Computed values

| Formula | Symmetry | Case | measured | Theory | Remark | Result |
|---|---|---|---|---|---|---|
| LaYGeI$_{2}$ | R3m, No. 160 | - | - | DFT-HSE06 | - | calculated smallest valence-to-conduction band gap at the same k-point 0.887 eV |
| D023 ZrAl$_{3}$(1 0 0) | I4/mmm, No. 139 | 8.0 Å film | - | DFT-PBE | - | density of states within about 0.2 eV of the Fermi energy 0.551 states/eV per atom |
| KMnAs | P4/nmm | neutral O interstitial, 24-atom cell, from the pure elements | - | DFT-PBE | doubtful: it includes the strain energy of another functional's geometry | formation enthalpy -0.33 eV |
| SnGeO4 | Cmmm | (010) surface, 13.1 Å film | - | BLYP | doubtful: it includes the strain energy of another functional's geometry | surface energy γ 0.65 J/m² |
| Li$_{2}$F | P-3m1, No. 164 | B substitutional on F ($\mathrm{B_{F}}$), 1 in 9 | - | DFT-PBEsol | - | density of states within about 0.4 eV of the Fermi energy 0.157 states/eV per atom |
| stishovite (SiO$_{2}$) | P4$_{2}$/mnm, No. 136 | neutral Si vacancy ($\mathrm{V_{Si}}$), 24-atom cell, Si-rich | - | SevenNet-l3i5 (machine-learned potential) | - | formation enthalpy 14.22 eV |
| ZnSnPAs | Pmm2, No. 25 | Al substitutional on Zn ($\mathrm{Al_{Zn}}$), 1 in 8 | - | DFT-PBE | - | substitution energy -0.07 eV |
| AlInGaPSb$_{2}$ | C222$_{1}$, No. 20 | - | - | PBE0@PBE | - | calculated E$_{g}$ 1.40 eV |
| face-centered cubic Ru(1 1 1) | - | 4.3 Å film | - | DFT-PBE | - | density of states within about 0.2 eV of the Fermi energy 1.430 states/eV per atom |
| InAuSb$_{2}$ | R3m, No. 160 | Sn substitutional on In ($\mathrm{Sn_{In}}$), 1 in 7 | - | DFT-PBE | - | substitution energy -0.31 eV |
| Li$_{3}$Al$_{2}$GaO$_{6}$ | C2/m, No. 12 | - | - | DFT-PBEsol | - | m$_{h}$* (harmonic average over directions) 1.320 mₑ; Hill-averaged shear modulus G$_{H}$ 97.55 GPa; E$_{Hill}$ 238.6 GPa; Γ-point frequency of the computational cell's topmost phonon branch 659.6 cm⁻¹; energy relative to the composition-weighted average of LiAlO$_{2}$ and LiGaO$_{2}$ in their R-3m forms 7.549 meV per atom; Hill-averaged Poisson ratio 0.223 |
| half-Heusler ZrNiSn | F-43m | Cu substituting for Ni, 12.5% Cu | - | DFT-PBEsol | - | a-axis length 6.080 Å; avg. dopant–NN distance (8 neighbors) 2.666 Å; volume change per atom 0.504 % |
| double perovskite Ba$_{2}$CaMoO$_{6}$(1 1 0) | - | 8.8 Å film | - | DFT-PBEsol | - | VBM depth below vacuum 5.16 eV |
| W$_{2}$MoS$_{3}$Se$_{3}$ | Cm, No. 8 | two-dimensional crystal, 2 layers | - | vdW-DF2 | doubtful | VBM depth below vacuum 5.64 eV |
| PbSnS$_{2}$ | P2$_{1}$/m, No. 11 | two-dimensional crystal, 3 layers | - | rev-vdW-DF2 | doubtful | VBM depth below vacuum 4.77 eV |
| IrTe$_{2}$ | C2/m, No. 12 | - | - | LDA (VWN) | - | density of states within about 0.4 eV of the Fermi energy 0.283 states/eV per atom |
| PdTe2 | - | (10-10) film, about 10 Å thick | - | DFT-r2SCAN | - | workfunction 4.90 eV |
| CoCuAl(1 1 0) | I4mm, No. 107 | 6.0 Å film | - | DFT-PBEsol | - | magnetization M 0.28 Bohr magnetons per atom |
| orthorhombic GeS | - | two-dimensional crystal, 2 layers | GeS (Pnma): electron affinity 4.11 eV (photoemission ionisation energy minus band gap) | HSE06@PBE | - | E$_{vac}$ − E$_{CBM}$ 3.19 eV |
| face-centered cubic Cu(3 1 1) | - | 17.0 Å film | Cu (Fm-3m): mean surface energy 1.72 J/m² (at melting point) | DFT-PBE | doubtful: it includes the strain energy of another functional's geometry | surface energy γ 1.91 J/m² |
| SnSi$_{4}$C$_{5}$ | P3m1, No. 156 | neutral Si vacancy ($\mathrm{V_{Si}}$) (site 3 of 4), 30-atom cell | - | DFT-PBE | doubtful: the moment doesn't fit the electron count, so bands are partly filled on this k-mesh | M$_{tot}$ per cell 1.679 μB; largest atomic spin magnetic moment 0.725 μB |
| TiSe(0 1 0) | Pnma, No. 62 | 5.1 Å film | - | SevenNet-l3i5 (machine-learned potential) | - | surface energy γ 0.78 J/m² |
| TiMoN$_{2}$ | P-3m1, No. 164 | - | - | revPBE | doubtful: it includes the strain energy of another functional's geometry | ΔE$_{f}$ -1.00 eV/atom |
| TaIrO$_{4}$ | Pmn2$_{1}$, No. 31 | vanadium substitutional on Ta, 1 in 4 | - | DFT-r2SCAN | - | density of states within about 0.4 eV of the Fermi energy 0.253 states/eV per atom; spin polarization P close to the Fermi level 10.50 %; M$_{tot}$ per cell 1.89 μB; largest atomic spin magnetic moment 1.472 μB |